Calculated properties

Calculations on the (1 0 0) surface plane of Ti$_2$Zn$_5$Si (space group Pbam) (5.5 Å film) with DFT (PBEsol) yield a mean distance to the closest neighbouring atom of 2.500 Å, a film thickness t from the outermost nuclear positions of 4.744 Å and a closest atom–atom distance of 2.459 Å.
Calculations on the point defect $\mathrm{Cd_{As}}$ in famatinite-type Cu$_3$AsSe$_4$ (1 in 4) with AM05 yield a density of states within about 0.4 eV of the Fermi energy of 0.490 states/eV per atom.
With hybrid DFT (HSE06), we obtain for CsPbIBr$_2$ (space group Pmn2$_1$) a V/N of 42.7 Å3/atom.
Calculations on the (11-20) surface of K2MgCoH6 (space group P-3m1) (11.5 Å film) with PET-OMat-S (machine-learned potential) yield a surface energy per unit area of 0.16 J/m2.
With vdW-DF2, we obtain for a slab model of the (100) surface of Ca$_2$AgIn (about 10 Å thick ({110} on the underlying cubic axes), with Sr for the outermost Ca) a WF of 3.24 eV.
With hybrid DFT (HSE06), we obtain for the (1 0 0) surface plane of BaMnFeP$_2$ (space group I-4m2) (7.6 Å film) a net spin moment of 1.40 Bohr magnetons per atom.
With hybrid DFT (HSE06), we obtain for Y25Sb5Se18Cl2 (space group C2) (close pair) (remark: doubtful: it includes the strain energy of another functional's geometry) an energy of the pair relative to the two isolated defects of -0.207 eV.
Calculations on the point defect $\mathrm{V_{N}}^{0}$ (site 1 of 2) in Nb$_8$CN$_3$ (space group P-3m1) (48-atom cell) with DFT (r2SCAN) yield a density of states within about 0.4 eV of the Fermi energy of 0.498 states/eV per atom.
With MACE-MPA-0 (machine-learned potential), we obtain for the point defect $\mathrm{Sc_{Ti}}^{0}$ in ScTiN (space group Pnma) (24-atom cell, from the pure elements) a formation energy of -0.02 eV.
With hybrid DFT (HSE06), we obtain for the (11-20) surface plane of MgBe$_2$Zn$_2$S$_5$ (space group R3m) (5.5 Å film) an ionization energy of 6.86 eV.
Calculations on the (0 0 1) surface plane of La$_6$CN$_2$ (space group P-1) (8.3 Å film) with DFT (LDA) (remark: doubtful) yield a density of states within about 0.2 eV of the Fermi energy of 1.070 states/eV per atom.
Calculations on Ca$_2$MgSbBi (space group Cmc2$_1$) with optB88-vdW yield a hole effective mass (harmonic mean over directions) of 0.185 m₀.
With hybrid DFT (HSE06), we obtain for the point defect $\mathrm{C_{N}}$ (site 2 of 7) in YSc$_5$AlN$_7$ (space group Cm) (1 in 14) (remark: doubtful: it includes the strain energy of another functional's geometry) a substitution energy of 3.99 eV.
Calculations on Zn$_2$ScAs$_2$ (space group P-3m1) with SG4 yield a calculated E$_g$ of 0.00 eV.
Calculations on LaYGa$_2$Al$_2$ (space group P-3m1) with DFT (PBEsol) yield a frequency of the lowest Γ-point optical mode (negative values denote imaginary frequencies) of 47.30 cm-1.
Calculations on ordered GaP$_{0.2}$As$_{0.6}$Sb$_{0.2}$ (space group Imm2) with DFT (PBEsol) yield a V/N of 23.2 Å3/atom.
Calculations on BaO (space group P4$_2$/mnm) with hybrid DFT (HSE06) yield a calculated E$_g$ of 2.85 eV. Experiment gives BaO (Fm-3m) a band gap of 3.95 eV.
With HSE06+D3, we obtain for a 2D form of CdBr$_2$ (space group P6$_3$mc) (4 layers) an ionization energy of 8.08 eV.
Calculations on the (100) surface of LaTiAlGe2 (space group I-4m2) (10.2 Å film) with mBEEF yield a WF of 4.10 eV.
With BEEF-vdW, we obtain for the (100) surface of Ag2CuSnTe4 (space group I-42m) (12.2 Å film) (remark: doubtful: it includes the strain energy of another functional's geometry) a surface energy per unit area of 0.38 J/m2.
Calculations on the (0 0 1) surface plane of BaCrO$_4$ (space group Cmcm) (15.9 Å film) with hybrid DFT (HSE06) yield a calculated E$_g$^dir of 3.969 eV. Measurements on bulk BaCrO4 (Pnma) find a band gap of 2.63 eV (powder, UV-visible diffuse reflectance).
Calculations on a (110) film of ThSe (about 10 Å thick) with hybrid DFT (HSE06) yield a density of states within about 0.2 eV of the Fermi energy of 0.809 states/eV per atom.
With DFT (PBEsol), we obtain for Hf$_3$Cu$_4$Si$_4$ (space group C2/m) a density of states within about 0.4 eV of the Fermi energy of 0.393 states/eV per atom.
Calculations on the point defect $\mathrm{Ga_{Mo}}$ (next to 3 Se and 3 Te) in a sheet of TaMoSe$_3$Te (1 in 6) with hybrid DFT (HSE06) (remark: doubtful) yield a WF of 5.20 eV.